DFT results

With DFT (PBEsol), we obtain for CaZnGeH (P4/nmm) an electronic density of states near the Fermi level (within about 0.2 eV) of 0.256 states/eV per atom.
Calculations on Ba4H4At3Br (#107) with DFT (PBEsol) yield a formation enthalpy of -1.31 eV/atom.
With DFT (PBEsol), we obtain for MoZrTi6C4 (#160) a formation enthalpy of -0.63 eV/atom.
Calculations on MoSi2 (P4/mmm) with hybrid DFT (HSE06) yield a formation enthalpy of -0.08 eV/atom. Experiment gives MoSi2 (I4/mmm) a formation enthalpy of -132 kJ/mol, or -0.455 eV/atom (298 K, Knudsen effusion).
Calculations on AlN (P42/mnm) (-1% biaxial strain in the (110) plane) with DFT (r2SCAN) (remark: without LO-TO splitting) yield a highest Γ-point phonon frequency of 851 cm-1. In experiments on AlN (F-43m), the highest zone-centre phonon is 646 cm⁻¹ (film, infrared spectroscopic ellipsometry).
With HSE12s, we obtain for MgBaB2O5 (#5) (+1% biaxial strain in the (100) plane) an average volume per atom of 13.3 A^3/atom.
Calculations on Au2SrBa4S2O6 (#12) with DFT (r2SCAN) yield a ⟨ε_∞⟩ of 4.641 and a mean long-wavelength refractive index of 2.154.
With DFT (r2SCAN), we obtain for KTlGe (P-6m2) an average volume per atom of 33.5 A^3/atom.
With DFT (r2SCAN), we obtain for Mo6Ta2Zr (#162) an average volume per atom of 16.6 A^3/atom.
Calculations on Ni2VSi3 (#115) with r2SCAN+rVV10 yield an electronic density of states near the Fermi level (within about 0.2 eV) of 0.639 states/eV per atom.
With rVV10, we obtain for V2MoS6 (#148) a unit-cell parameter a of 5.604 Å, a length of lattice vector c of 17.71 Å, a mass per unit volume of 4.036 g/cc and an avg. NN distance r_NN of 2.383 Å.
Calculations on CaBaLi2Sb2 (#164) with DFT (r2SCAN) (remark: without LO-TO splitting) yield a highest Γ-point phonon frequency of 360 cm-1.